First-principles data

formula, symmetry, theory, average volume per atom [Å^3/atom], experiment
AgAuS, Cmcm, r²SCAN+rVV10, 20.2, -
Mg₂LiNaN₂, "P2₁/m, no. 11", DFT-r2SCAN, 12.8, -
Li2MnOSe, I4/mmm, DFT-r2SCAN, 13.1, -
Mn₂As, "P4/nmm, no. 129", r²SCAN+rVV10, 15.1, volume 14.86 Å³/atom (diffraction)